First-principles data

AsAlNSb (#160), fixed InAlNSb cell
functional: vdW-DF2
remark: doubtful
mean Fermi velocity: 4.124 10⁵ m/s

Au2PdIn (P3m1)
functional: LDA
remark: doubtful
mean Fermi velocity: 7.841 10⁵ m/s

Ag (Fm-3m), -0.75% biaxial strain in the (001) plane
functional: PBEsol
mean Fermi velocity: 14.13 10⁵ m/s
Drude plasma energy (mean over directions): 9.204 eV
Drude plasma energy (in the basal plane): 9.201 eV
Drude plasma energy (along c): 9.209 eV
resistivity times mean free path, ρλ (mean over directions): 8.361 10⁻¹⁶ Ω m²
resistivity times mean free path, ρλ (in the basal plane): 8.380 10⁻¹⁶ Ω m²
lab value: unstrained Ag (Fm-3m): plasma energy 9.2 eV (optical constants), plasma energy 9.01 eV (Drude fit by eye to infrared optical constants)

D022 vanadium trialuminide
functional: r2SCAN
mean Fermi velocity: 2.342 10⁵ m/s

CsCl-type PdMg (Pm-3m)
functional: PBE
remark: doubtful
mean Fermi velocity: 6.213 10⁵ m/s

B11 TiAg, ε_biax = +3% in the (001) plane, all other strains zero
functional: PBEsol
remark: doubtful
mean Fermi velocity: 2.783 10⁵ m/s
energy relative to the unstrained cell: 22.96 meV/atom

CsCl-type TiOs
functional: PW91
remark: doubtful
mean Fermi velocity: 6.963 10⁵ m/s

Ta-W-Mo compound TaWMo2 (#225)
functional: PBE
remark: doubtful
mean Fermi velocity: 7.188 10⁵ m/s

CuAl2 (P4/mmm)
functional: PBE
remark: doubtful
mean Fermi velocity: 10.22 10⁵ m/s

Ru-Cu-Al compound RuCu2Al (#216), fixed NiCu2Al cell
functional: WC
mean Fermi velocity: 5.651 10⁵ m/s

L12 Ni3Ge (Pm-3m), +2.4% uniaxial strain along [111], other dimensions held
functional: PBEsol
mean Fermi velocity: 1.610 10⁵ m/s
Drude plasma energy (mean over directions): 1.711 eV
Drude plasma energy (in the basal plane): 1.726 eV
Drude plasma energy (along c): 1.679 eV
resistivity times mean free path, ρλ (mean over directions): 26.44 10⁻¹⁶ Ω m²
resistivity times mean free path, ρλ (in the basal plane): 25.77 10⁻¹⁶ Ω m²

cubic ReO3 (Pm-3m), -2.4% biaxial strain in the (001) plane
functional: PBEsol
mean Fermi velocity: 9.177 10⁵ m/s
Drude plasma energy (mean over directions): 6.053 eV
Drude plasma energy (in the basal plane): 6.146 eV
Drude plasma energy (along c): 5.862 eV
resistivity times mean free path, ρλ (mean over directions): 12.56 10⁻¹⁶ Ω m²
resistivity times mean free path, ρλ (in the basal plane): 12.41 10⁻¹⁶ Ω m²
lab value: ReO3 (Pm-3m): plasma energy 5.5 eV (by Drude analysis of optical data, on a bulk sample)

CrB-type yttrium monosilicide (#63)
functional: PBEsol
remark: doubtful
mean Fermi velocity: 4.296 10⁵ m/s

Li-Pt compound LiPt (#187)
functional: r2SCAN
mean Fermi velocity: 9.170 10⁵ m/s
Drude plasma energy (mean over directions): 7.022 eV
Drude plasma energy (in the basal plane): 8.250 eV
Drude plasma energy (along c): 3.436 eV
resistivity times mean free path, ρλ (mean over directions): 9.737 10⁻¹⁶ Ω m²
resistivity times mean free path, ρλ (in the basal plane): 7.195 10⁻¹⁶ Ω m²

Ag-In compound Ag3In (#25)
functional: PBE
remark: doubtful
mean Fermi velocity: 10.17 10⁵ m/s

Li-Cu compound Li3Cu (#221)
functional: PBEsol
remark: doubtful
mean Fermi velocity: 6.406 10⁵ m/s

CsCl-type IrAl
functional: PBEsol
mean Fermi velocity: 4.583 10⁵ m/s
shear modulus (Hill average): 100.4 GPa
Young's modulus (Hill average): 265.5 GPa
elastic constant C11: 331.6 GPa
elastic constant C12: 208.6 GPa
elastic constant C44: 139.4 GPa

Au3Pd (Pm-3m), on the lattice of Au3Cu
functional: PBE
mean Fermi velocity: 9.850 10⁵ m/s

omega-phase titanium
functional: LDA
mean Fermi velocity: 2.465 10⁵ m/s

hcp lanthanum, at 2 gigapascals
functional: PBE
remark: doubtful
mean Fermi velocity: 3.327 10⁵ m/s

Ta-Mo compound TaMo3 (#123), fixed WMo3 cell
functional: r2SCAN
mean Fermi velocity: 7.183 10⁵ m/s

B2 AlPt
functional: WC
remark: doubtful
mean Fermi velocity: 10.11 10⁵ m/s

In-Al compound InAl (#227)
functional: LDA
remark: doubtful
mean Fermi velocity: 12.31 10⁵ m/s

Mo-Ru-Al compound MoRu2Al (#225)
functional: LDA
mean Fermi velocity: 2.404 10⁵ m/s
shear modulus (Hill average): 98.53 GPa
Young's modulus (Hill average): 264.5 GPa
elastic constant C11: 375.2 GPa
elastic constant C12: 231.2 GPa
elastic constant C44: 121.6 GPa